Computed values

crystal & space group & method & total magnetic moment per atom [μ_B/atom] & expt. \\
\hline
Pu$_3$LaK$_2$O$_{12}$ & C2/m & r2SCAN+U & 0.2 & - \\
Sc$_4$N & C2/c & r²SCAN & 0.0 & - \\
IrV$_2$Si & Immm & r²SCAN & 0.0 & - \\
CuCo$_2$Y & R3m & r²SCAN & 0.7 & - \\
FeCrYSi$_2$ & I$\bar{4}$m2 & r²SCAN & 0.0 & - \\
blödite-type Na$_2$Mn(SO$_4$)$_2$·4H$_2$O & - & r2SCAN+U & 0.2 & - \\
Cr$_4$CdCuS$_8$ & F$\bar{4}$3m & r²SCAN & 0.8 & - \\
Ru$_2$GdSiP & I4mm & r²SCAN & 0.0 & - \\
PuMnTlCl$_6$ & P$\bar{3}$1c & r2SCAN+U+rVV10 & 0.0 & - \\
V$_2$SbP$_3$O$_{12}$ & C2/c & r2SCAN+U & 0.0 & - \\
Bi$_2$RhLa & I4/mmm & r2SCAN+rVV10 & 0.1 & - \\
CsPuCl5 & C2/c & r2SCAN+rVV10 & 0.6 & - \\
CoLi$_3$Na$_3$Cl$_8$ & R$\bar{3}$m & r2SCAN+U & 0.0 & - \\
AuMn$_4$GeN$_2$ & P$\bar{6}$m2 & r²SCAN & 0.0 & - \\
thallium manganese chloride (TlMnCl$_3$) & Pnma & r2SCAN+U & 0.0 & - \\
BaAlOsO6 & P312 & r²SCAN & 0.0 & - \\
EuBa & P4/nmm & r²SCAN & 0.0 & - \\
Li$_2$VC$_2$O$_6$ & P2$_1$/c & r2SCAN+U & 0.0 & - \\
olivine-type GdNaGeO$_4$ & - & r²SCAN & 0.0 & saturation moment per atom = 1.01 μB (polycrystal, in a saturating field, 0.4 K, saturation magnetisation in fields up to 7 T) \\
Hf5RhSb2 & I4/mcm & r²SCAN & 0.1 & - \\
EuTh$_4$As$_5$ & C2/m, No. 12 & r2SCAN+rVV10 & 0.0 & - \\
Gd$_2$NF$_3$ & Ibam & r²SCAN & 0.0 & - \\
NiFe$_4$ & I4/m & r²SCAN & 2.4 & Fe0.8Ni0.2 (alloy): saturation moment per atom = 2.22 μB \\
Y$_3$VO$_8$H$_3$ & P2$_1$/m & r2SCAN+U & 0.1 & - \\
manganese hexafluorotitanate (MnTiF$_6$) & R$\bar{3}$ & r2SCAN+U & 0.0 & - \\
ZnCu$_3$Cs$_2$F$_{12}$ & R$\bar{3}$m & r²SCAN & 0.1 & - \\
Pu$_2$PdBaS$_4$ & Cmcm & r²SCAN & 1.2 & - \\
orthorhombic Mo$_9$Se$_{11}$ & - & r²SCAN & 0.0 & - \\
ZnNi2O3(O2) & C2/m & r2SCAN+U & 0.0 & - \\
KPuP$_2$O$_8$ & C2/m & r²SCAN & 0.2 & - \\
USrO$_2$N & I4/mcm & r²SCAN & 0.0 & - \\
Mn$_4$LaSe$_8$ & R$\bar{3}$m & r2SCAN+rVV10 & 1.2 & - \\